PBEsol gives rhombohedral Al2BaHfO6 (R32, rhombohedral) a hole mass (harmonic mean over directions) of 1.054 m_e. HSE06 gives trigonal InN3ScY (P3m1, trigonal) a computed smallest direct gap of 3.200 eV. r²SCAN gives tetragonal ordered Hf0.5Ti0.5Se2 (P-4m2, tetragonal) a formation energy of -1.03 eV/atom. PET-OMat-S+D3(BJ) (machine-learned potential) gives wurtzite CdTe (P63mc, hexagonal) (at 0.5 GPa) a lowest optical phonon at the zone centre (negative if imaginary) of 22.56 cm⁻¹. r²SCAN predicts that tetragonal LiO4SbV (P4322, tetragonal) has a net magnetic moment of 0.14 μB/atom. As measured, Ga2Li3 (R-3m) has a volume of 15.30 Å³/atom (diffraction). vdW-DF-C09 gives rhombohedral Ga2Li3 (R-3m, rhombohedral) a volume of 15.0 Å³/atom. rigid-ion Morse (force field) predicts that Ba2TiSnO6 (P4/mmm) (-1.5% biaxial strain in the (001) plane, other dimensions held) has an energy relative to the unstrained cell of 7.099 meV/atom and a mean in-plane stress, positive in tension of -5.880 GPa. r²SCAN predicts that monoclinic SSeSn (Cc, monoclinic) (+0.8% uniaxial strain along [010]) (remark: doubtful) has a hole mass (harmonic mean over directions) of 0.625 m_e.